| compound | symmetry | system | method | remark | result | measured |
|---|---|---|---|---|---|---|
| (0 1 0)-oriented Mg₃Cu₅ surface | Amm2 | 12.0 Å thick film | LDA | doubtful: the k-mesh, or the interpolation on it, may be too coarse | near-Fermi-level density of states (DOS, window half-width ≈ 0.2 eV) 0.366 states/eV per atom | - |
| (112̄0)-oriented ScAlN₂ surface | R3m | 4.8 Å thick film | LDA | - | surface energy γ 1.88 J/m² | - |
| (0 0 1)-oriented SrPtSi surface | P2₁3 | 6.5 Å thick film | AM05 | - | near-Fermi-level density of states (DOS, window half-width ≈ 0.2 eV) 0.418 states/eV per atom | - |
| CuZr | Pm-3m | - | PET-OMat-S (machine-learned potential) | - | cell volume per atom 17.4 Å3/atom | - |
| B2 CoAl | Pm-3m | - | LDA | - | cell volume per atom 10.9 Å3/atom | - |
| Ga₃PAs₂ | P3m1 | neutral arsenic monovacancy (site 2 of 2), 24-atom supercell under +0.5% (0001) biaxial strain ({111} of the parent cubic lattice) | HSEsol | doubtful | total magnetic moment per cell 0.000 Bohr magnetons; highest spin moment of any atom 0.000 Bohr magnetons | - |
| carbon | R3̄m | sheet, 1 monolayer | rev-vdW-DF2 | - | energy of cleavage 0.35 J/m² | - |
| Si4C3Ge | Pm | B substituting for Si (next to 4 C), 1 in 16 | PBEsol | - | near-Fermi-level density of states (DOS, window half-width ≈ 0.4 eV) 0.091 states/eV per atom | - |
| SnGe | P63mc | (11-20) surface, 8.6 Å film, hydrogen-capped | PBEsol | - | ionization energy 4.67 eV | - |
| GaAl4As4Sb | Cm | - | PBE | - | unit cell dimension a 7.148 Å; cell parameter along the b axis 4.127 Å; lattice constant c 17.03 Å | - |
| Hf₄CN₃ | Pm3̄m | neutral carbon monovacancy, 32-atom supercell, referenced to the pure elements | PBEsol | - | formation energy 1.78 eV | - |
| magnesium sulfide | P6₃mc | aluminum atom occupying a magnesium lattice site (site 4 of 4), 1 in every 24 substituted | r2SCAN | doubtful | total magnetic moment per cell 0.408 Bohr magnetons; highest spin moment of any atom 0.042 Bohr magnetons | - |
| HgZnTe₂ | R3m | gallium atom occupying a zinc lattice site, 1 in every 7 substituted | r²SCAN+D4 | - | calculated maximum gap around the Fermi energy 0.213 eV; calculated energy gap between occupied and unoccupied states 0.000 eV | - |
| WSSe | Cm | sheet, 1 monolayer | PBE+D3(BJ) | doubtful | ionization energy 5.77 eV | - |
| Co₂CuAl | C2/c | - | EAM (force field) | - | G_Hill 35.68 GPa; VRH Young's modulus 94.24 GPa; Poisson's ratio νH in the Hill approximation 0.321; longitudinal sound velocity vl (polycrystalline) 4.424 km s⁻¹; transverse elastic wave velocity in the polycrystal 2.272 km s⁻¹; Debye temperature from elastic constants 326.3 K | - |
| Cu₂WS₂Se₂ | Fmm2 | - | PBE+D3(BJ) | - | unit cell dimension a 7.622 Å; cell parameter along the b axis 7.815 Å; lattice constant c 10.18 Å; calculated density 5.841 g/cm^3; average distance from each atom to its closest neighbor 2.298 Å; mean layer spacing 5.087 Å | - |
| (112̄0)-oriented wurtzite mercury selenide surface | - | 6.5 Å thick film | LDA | - | electron affinity 4.57 eV | - |
| SiGe₇ | P4̄3m | - | GFN1-xTB (tight binding) | - | transverse elastic wave velocity in the polycrystal 2.742 km s⁻¹; Debye temperature from elastic constants 315.6 K | - |
| beta-indium monoselenide | - | sheet, 3-layer stack | PBEsol+D3(BJ) | - | electron affinity 4.79 eV | InSe (layered, R3m): electron affinity 4.45 eV (few layers) |
| PdSeS | P21/c | neutral S vacancy, 24-atom cell | rev-vdW-DF2 | - | mean outward relaxation of the nearest neighbours around the defect -0.057 Å; maximum host-atom displacement 0.399 Å | - |
| YTaO4 | I-4m2 | (100) surface, 4.0 Å film | revPBE | - | ionization energy 6.65 eV | - |
| (0 1 0)-oriented SiGe₂N₄ surface | P2₁/m | 7.6 Å thick film | PBEsol | - | surface energy γ 2.38 J/m² | - |
| (101̄0)-oriented 211 MAX phase Ti₂AlC surface | - | 8.0 Å thick film | PBE | - | surface energy γ 2.52 J/m² | - |
| Bi₂Se₂IBr | Pmn2₁ | - | HSE06 | doubtful: it includes the strain energy of another functional's geometry | excess enthalpy over a mechanical mixture of Pnma BiSeI and Pnma BiSeBr 2.481 meV atom⁻¹ | - |
| Hf₃TiC₄ | Cmmm | - | PBE | - | near-Fermi-level density of states (DOS, window half-width ≈ 0.4 eV) 0.153 states/eV per atom | - |
| (112̄0)-oriented InGaN₂ surface | R3m | 8.5 Å thick film | vdW-DF-cx | - | ionization energy 5.18 eV | - |
| marcasite-type ruthenium diantimonide | - | cobalt atom occupying a ruthenium lattice site, 1 in every 8 substituted | PBEsol | - | unit cell dimension a 5.921 Å; cell parameter along the b axis 6.631 Å; lattice constant c 3.188 Å; avg. dopant–NN distance (6 neighbors) 2.584 Å; ΔV/V (per-atom volumes) -0.637 % | - |
| wurtzite InN | P63mc | (11-20) surface, 5.3 Å film | PW91 | - | ionization energy 5.24 eV | - |
| (112̄0)-oriented Ge₆SiC surface | P3m1 | 9.5 Å thick film | PET-OMAD-S (machine-learned potential) | - | surface energy γ 0.79 J/m² | - |
| θ-tantalum nitride | - | neutral nitrogen monovacancy, 36-atom supercell, Ta-rich conditions | r2SCAN | - | formation energy 2.64 eV | - |
| Ag2NiSn | Pmn21 | (100) surface, 6.8 Å film | PBEsol | doubtful | near-Fermi-level density of states (DOS, window half-width ≈ 0.2 eV) 0.594 states/eV per atom | - |
| Hg5Se4Te | I-4m2 | - | MACE-MPA-0 (machine-learned potential) | - | formation enthalpy -0.21 eV per atom | - |